DFT results

| Crystal | Symmetry | Case | Method | Remark | Result | measured |
|---|---|---|---|---|---|---|
| GeO | P63mc | - | vdW-DF2 | - | V/N 18.7 Å³ per atom | - |
| tetragonal LaY2Cu | P4mm, no. 99 | - | HSE06 | - | density of states within about 0.2 eV of the Fermi energy 1.158 states/eV per atom | - |
| tetragonal Ni4Al | I4/m, no. 87 | - | GGA-PBEsol | - | V/N 10.8 Å³ per atom | - |
| Ba2RuInO6 | Fm-3m | +1.5% biaxial strain in the (111) plane | SevenNet-0 (machine-learned potential) | not the ground state; without LO-TO splitting | highest phonon wavenumber at q = 0 (without LO–TO splitting) 682 1/cm | - |
| C15 HfNi2 | - | - | r²SCAN | - | density of states within about 0.2 eV of the Fermi energy 0.562 states/eV per atom; unscreened plasma energy averaged over polarisation directions 3.199 eV | - |
| orthorhombic InGaAs2O8 | Immm, no. 71 | - | MACE-MPA-0 (machine-learned potential) | - | formation enthalpy -1.49 eV/atom | - |
| orthorhombic ScNi2In | Immm, no. 71 | - | r²SCAN | - | lattice parameter a 4.397 Å; lattice constant b 4.398 Å; unit cell dimension c 6.224 Å; D_calc 7.646 g cm⁻³; mean nearest-neighbour distance 2.693 Å; average distance between In and its 8 nearest neighbours 2.694 Å | - |
| hexagonal Sn2CGe | P63mc, no. 186 | -3.6% biaxial strain in the (10-10) plane | HSEsol | - | lowest optical phonon frequency at Γ (imaginary shown as negative) 32.16 1/cm | - |
| monoclinic Ga2SeTe2 | Cc, no. 9 | -1.5% biaxial strain in the (010) plane, other dimensions held | HSE06 | - | computed lowest direct band-gap energy E_dir 1.898 eV | unstrained Ga2SeTe2 (defect zincblende, vacancies without long-range order, F-43m): band gap = 1.27 eV (optical transmission and reflectance) |
| Al4SiC4 | P63mc | +1.5% biaxial strain in the (0001) plane, other dimensions held | PET-OMAD-S (machine-learned potential) | without LO-TO splitting | highest phonon wavenumber at q = 0 (without LO–TO splitting) 857 1/cm | - |
| MoV2N | P4/nmm | - | r²SCAN | without LO-TO splitting | highest phonon wavenumber at q = 0 (without LO–TO splitting) 542 1/cm | - |
| tetragonal W2Rh2CuAl3 | P4mm, no. 99 | on the lattice of W2Ag2CuAl3 | rMS-RPBEl | - | density of states within about 0.2 eV of the Fermi energy 0.518 states/eV per atom | - |